| Crystal | Space group | Case | Theory | Remark | Result | measured |
|---|---|---|---|---|---|---|
| C(110) surface | No. 227 | 15.1 Å slab, dangling bonds saturated with H | PBEsol | - | ionisation energy 2.98 eV | - |
| Sr2CuO3 | Immm | (001) surface, 12.5 Å film | PBE | doubtful | average DOS within approximately ±0.2 eV of the Fermi level 0.112 states/eV per atom | - |
| Ge5Si7 | No. 146 | substitutional Sb on the Ge site (site 5 of 5), 1 of 10 replaced | PBEsol | - | substitution energy E_sub 0.89 eV | - |
| InGaAlP3(11-20) surface | No. 156 | thickness t = 7.9 Å | r2SCAN | - | electron affinity (EA) 4.09 eV | - |
| CsRbCl2(10-10) surface | No. 164 | thickness t = 8.0 Å | HSE06@PBE | - | calculated direct band gap 5.873 eV | - |
| Ge5C | P3m1 | - | PBEsol | - | average DOS within approximately ±0.2 eV of the Fermi level 0.104 states/eV per atom | - |
| Hg4ZnS5 | R3m | (11-20) surface, 6.2 Å film | r²SCAN+D3(BJ) | - | electron affinity (EA) 4.61 eV | - |
| B2 IrAl(110) surface | No. 221 | thickness t = 6.3 Å | LDA | - | surface energy per unit area 2.32 J/m^2 | - |
| BeTa2(101) surface | No. 140 | thickness t = 7.5 Å | PBEsol | - | average DOS within approximately ±0.2 eV of the Fermi level 0.983 states/eV per atom | - |
| Ta3VO10 | No. 6 | substitutional N on the O site (site 6 of 10), doped with 5% nitrogen | WC | - | total spin moment per cell 1 μ_B; maximum local spin moment 0.781 μ_B | - |
| Li6VCl8 | No. 225 | - | PBE | - | maximum local spin moment 2.529 μ_B | - |
| YInGa2Al4O12 | No. 146 | - | PBE | - | ρ_calc 5.138 g/cm3; mean nearest-neighbour distance 1.950 Å; unit-cell edge length a 5.134 Å; c-axis length 27.32 Å; average distance from Y to its 6 nearest neighbors 2.221 Å; average distance from In to its 6 nearest neighbors 2.141 Å | - |
| PbI2 | Cmce | - | LDA | - | calculated direct band gap 2.078 eV | PbI2 (P-3m1): band gap = 2.4 eV |
| TiSn2S6 | C2/m | - | PBE+D3(BJ) | doubtful: the gap is so narrow that the bands may be crossed or inverted | calculated energy band gap 0.10 eV | - |
| Ti3Co3Ge2Si | P3 | neutral Co-on-Ti antisite, 27-atom cell | vdW-DF-cx | doubtful: the average over energy may be far from the value at the Fermi level itself, and can even change the other way | average DOS within approximately ±0.4 eV of the Fermi level 0.791 states/eV per atom | - |
| ZrO2 | No. 137 | neutral native Zr interstitial, calculated in a cell of 24 atoms | PBEsol | - | calculated maximum bandgap in the neighbourhood of the Fermi energy 1.884 eV; calculated gap between the highest occupied and lowest unoccupied levels 1.326 eV | undoped ZrO2 (tetragonal, P42/nmc): band gap = 5.8 eV |
| HfZrC2(110) surface | No. 123 | thickness t = 6.9 Å | LDA | - | surface energy per unit area 2.07 J/m^2 | - |
| Na2Ti2Sb2O | No. 139 | neutral native Sb interstitial, calculated in a cell of 35 atoms | PBEsol | - | max. displacement of host atoms 0.786 Å | - |
| Zn2Sn2GeO8 | C2/m | - | MACE-MPA-0 (machine-learned potential) | - | compression modulus 56 GPa | - |
| GaTaO4 | Pmc21 | - | PBE | - | cell volume per atom 12.6 A^3/atom | - |
| SrFe2P4O14 | P-1 | - | PBE | not the ground state | unit-cell edge length a 4.890 Å; unit-cell edge length b 7.196 Å; c-axis length 8.034 Å | a = 4.795, b = 7.108, c = 7.83 Å (diffraction, on the paper's own axes) |
| orthorhombic tridymite (SiO2) | No. 20 | - | PBE | - | calculated direct band gap 5.557 eV | SiO2 (P42/mnm): optical gap = 8.75 eV (single crystal, 290 K, optical absorption threshold) |
| Ti2IrCo2Al | Amm2 | (010) surface, 5.6 Å film | PBEsol | - | mean nearest-neighbour distance 2.429 Å; slab thickness between the outermost nuclei 4.250 Å; min. internuclear distance 2.326 Å | - |
| SiCO4 | No. 20 | substitutional Ge on the Si site, 1 of 4 replaced | PBEsol | - | unit-cell edge length a 6.277 Å; unit-cell edge length b 6.284 Å; c-axis length 6.282 Å; relative change in volume per atom 1.234 % | - |
| Ga2NP | P3m1 | (11-20) surface, 7.1 Å film | LDA | doubtful: it includes the strain energy of another functional's geometry | surface energy per unit area 0.67 J/m^2 | - |
| Si2CGe(11-20) surface | No. 160 | thickness t = 3.5 Å | PBEsol | - | surface energy per unit area 0.91 J/m^2 | - |
| SnGe4Se2Te3(010) surface | No. 8 | thickness t = 4.1 Å | PBEsol | - | electron affinity (EA) 4.03 eV | - |
| TaMoSe4 | No. 187 | substitutional Fe on the Ta site, 1 of 4 replaced | MACE-MPA-0 (machine-learned potential) | doubtful: it includes the strain energy of another functional's geometry | substitution energy E_sub 1.94 eV | - |
| In2Ga2AlAs5 | R3m | (11-20) surface, 6.2 Å film | PBEsol | - | surface energy per unit area 0.64 J/m^2 | - |
| HfZrO4(001) surface | No. 11 | thickness t = 14.3 Å | revPBE | doubtful: the cells may differ in a second way, such as a distortion that only some of them made, so their differences needn't come from the stated change | electron affinity (EA) 2.12 eV | - |
| Al4P3As | No. 160 | substitutional Ge on the P site (site 2 of 3), 1 of 12 replaced | PBE | doubtful: the moment doesn't fit the electron count, so bands are partly filled on this k-mesh | total spin moment per cell 0.556 μ_B; maximum local spin moment 0.123 μ_B | - |
| Ti3O2(10-11) surface | No. 167 | thickness t = 8.4 Å | r2SCAN | - | E_vac − EF 2.83 eV | - |